Calculated properties

compound; space group; method; volume [Å³ per atom]; lab value
monoclinic CoOsO₄; C2/m; HSE; 10.5; -
triclinic Sr₂ZrSnSi₂O₁₀; P-1; r²SCAN; 13.2; -
tetragonal Er₄WN₄; P4/nmm; r²SCAN; 14.2; -
monoclinic ZnBe₂Se₃; Cc; r²SCAN; 18.9; -
monoclinic strontium calcium orthosilicate (SrCaSiO₄); P2₁/c; r²SCAN; 13.3; SrCaSiO4 (Pna21): volume 13.21 Å³/atom (diffraction)
rhombohedral YSiTe₃; R-3; r2SCAN+D4; 33.6; -
monoclinic Ti₂SnO₆; C2/c; r²SCAN; 11.1; -
orthorhombic Ba₂MgS₃; Pnma; r2SCAN+rVV10; 27.4; -
orthorhombic Sc₂GaAs; Cmcm; r²SCAN; 20.4; -
MgTe; Pnma; rev-vdW-DF2; 33.5; MgTe (P63mc): volume 32.42 Å³/atom (diffraction)
rhombohedral Y₃Ag₂Al₇; R-3m; r²SCAN; 19.4; -
tetragonal Mn₄NiSb₂; I4/mcm; r²SCAN; 18.1; -
orthorhombic GaAl₂N₃; Cmc2₁; r²SCAN; 10.7; -
NaY2S3; C2/m; r²SCAN; 21.6; -
hexagonal Zr₅ZnGe₃; P6₃/mcm; DFT-LDA; 17.9; -
La6TeO12; R-3; r²SCAN; 16.2; -
triclinic Zr₁₆N₁₇; P-1; r²SCAN; 12.3; -
rhombohedral Ba₃Ru₂O₉; R-3c; r²SCAN; 14.4; -
tetragonal UCo₄B₄; P4₂/nmc; r²SCAN; 9.8; volume 10.16 Å³/atom (diffraction)
monoclinic CoW₃₁N₄₈; Cm; r²SCAN; 10.8; -
RaAg2GeS4; I-42m; HSE; 24.6; -
orthorhombic Zr₄Fe₇Si; Pnnm; r²SCAN; 14.9; -
hexagonal CeIr₃Sn₂; P6mm; r²SCAN; 20.3; -
hexagonal V₂Ni₃Si; P6₃/mmc; r²SCAN; 11.7; -
cubic MgNi₂Bi; Fm-3m; r²SCAN; 15.6; -
triclinic Sc₂₃Ga₇Sn₂O₄₈; P1; HSE; 11.6; -
Hf4ZnBi2; I4/mmm; r2SCAN+rVV10; 23.9; -
trigonal LiAl₂Te₄; P-3m1; r2SCAN+rVV10; 29.7; -
Tl2Ti4O9; P-3c1; r2SCAN+rVV10; 14.2; Tl2Ti4O9 (C2/m): volume 13.78 Å³/atom (diffraction)
orthorhombic B₃AsP₂; Cmc2₁; HSE06+D3; 11.9; -
PdSe; P42/mmc; HSE; 21.9; PdSe (P42/mbc): volume 19.50 Å³/atom (153 K, diffraction)
orthorhombic Fe₃V₂O₈(AsO₄); Cmcm; r2SCAN+U; 11.8; -